compound; symmetry; case; functional; remark; result; lab value
Ag2AuTlTiTe4; P-42m; -; r²SCAN; -; me* 1.51 m₀; -
TaRb3Te2Po2; Fmm2; -; r2SCAN+D3(BJ)-ATM; -; calculated Eg 1.5 eV; -
Mg4Te2SSe; Pmm2; -; r²SCAN; -; εs 7; -
In3SbTe2 (indium antimony telluride); Immm; constrained to the Sc3SbTe2 lattice; PET-OMAD-S (machine-learned potential); -; lowest optical phonon frequency at Γ (imaginary shown as negative) 33.66 cm-1; -
SnWMoS6; Cm; -; r2SCAN+D3(BJ); -; "shortest bond length from S to its first coordination sphere 2.354 Å; maximum distance from S to its first-shell neighbors 2.624 Å"; -
RbGaBrCl2; P1; -; LDA; -; V/N 30 Å³ per atom; -
AlPTeSe3; P1; -; r2SCAN+D3(BJ); -; "lowest optical phonon frequency at Γ (imaginary shown as negative) 53.25 cm-1; mean electronic dielectric constant ε∞ 6.909; orientationally averaged refractive index in the long-wavelength limit 2.628"; -
KGaO2 (potassium metagallate); P-3m1; -; PET-MAD-S 1.6 (machine-learned potential); without LO-TO splitting; highest-frequency Γ mode without LO–TO splitting 563 cm-1; -
Si2Se; Cmcm; at 2 GPa; HSE06; doubtful; calculated direct gap Eg,dir 0.373 eV; -
Al2In2PAs3; Cm; -; PBEsol; -; calculated Eg 0.7 eV; -
magnesium mercury lead phosphide (MgHgPb2P4); I-4; -; PET-MAD-S 1.6 (machine-learned potential); -; "single-crystal elastic constant C44 30.58 GPa; highest zone-center phonon frequency of the computed cell 348.5 cm-1; VRH Poisson's ratio 0.329; speed of sound (longitudinal, polycrystalline) 3.805 km/s; aggregate shear-wave velocity VS 1.922 km/s; elastic-constant Debye temperature TD 214.4 K"; -
NaGeP; P3m1; -; PBEsol; -; elastic-constant Debye temperature TD 337.8 K; -
FeCo2PdN; P4/mmm; +2.25% shear strain between [110] and [001]; LDA+SOC; -; "density of electronic states g(E) within roughly 0.2 eV on either side of the Fermi level 1.098 states/eV per atom; largest atomic spin magnetic moment 2.575 μ_B; maximum on-site orbital magnetic moment (absolute value) 0.064 μ_B"; -
strontium magnesium oxide (Sr5MgO6); C2/m; +3% (100) biaxial strain, out-of-plane dimension fixed; RS-DDH; -; calculated Eg 5.5 eV; -
K2CrOCl5; Cm; -; HSE06; -; V/N 28 Å³ per atom; -
Pt6Ge2S; P-62m; -; MS-PBEl; -; density of electronic states g(E) within roughly 0.2 eV on either side of the Fermi level 0.312 states/eV per atom; -
intermetallic ReIn; P6/mmm; -; SevenNet-0 (machine-learned potential); without LO-TO splitting; highest-frequency Γ mode without LO–TO splitting 163 cm-1; -
purple plague (gold dialuminide); -; -; PBEsol; -; density of electronic states g(E) within roughly 0.4 eV on either side of the Fermi level 0.335 states/eV per atom; -
Ta2NbWRu2; Cmmm; -3% uniaxial strain along [001]; PET-OMAD-S (machine-learned potential); without LO-TO splitting; highest-frequency Γ mode without LO–TO splitting 233 cm-1; -
Si5CGe4; I-4m2; -; HSE03; -; density of electronic states g(E) within roughly 0.2 eV on either side of the Fermi level 0.019 states/eV per atom; -
CuCNTe; R3m; -; PBEsol; -; "lowest optical phonon frequency at Γ (imaginary shown as negative) 114.3 cm-1; mean electronic dielectric constant ε∞ 5.466; orientationally averaged refractive index in the long-wavelength limit 2.338"; -
C40 CrSi2; P6222; -; AM05; -; calculated direct gap Eg,dir 0.530 eV; smallest direct gap = 0.67 eV (optical absorption)
CdSnSeTe; Pmn21; -; r2SCAN+rVV10; -; lowest optical phonon frequency at Γ (imaginary shown as negative) 30.38 cm-1; -
Na6K3As2P; Immm; -; r²SCAN; -; me* 0.14 m₀; -
LuNaAs2O7; C2; -; PBEsol; -; elastic-constant Debye temperature TD 370.5 K; -
Ge2BiInTe5; Cm; -; SG4; -; V/N 30 Å³ per atom; -
zirconium niobium titanium silicide (ZrNbTi2Si4); Pm; -; HISS; -; calculated Eg 0.0 eV; -
Ga4AsPSb2; I-4; +1.5% [100] uniaxial strain; PET-OMAD-S (machine-learned potential); without LO-TO splitting; highest-frequency Γ mode without LO–TO splitting 334 cm-1; -
CaSrNI; P63mc; -; PBEsol; doubtful; hole effective mass mh* harmonically averaged over directions 5.945 m₀; -
wurtzite GaAs; P63mc; -; MS-B86bl; -; V/N 23 Å³ per atom; GaAs (F-43m): volume = 22.59 Å³/atom (diffraction)
intermetallic NbRhCu4; F-43m; -; r²SCAN; -; lowest optical phonon frequency at Γ (imaginary shown as negative) 99.06 cm-1; -
Ge2SiN4; Imma; biaxial ε∥ = -1.5%, (001) plane; PBEsol; -; V/N 9 Å³ per atom; -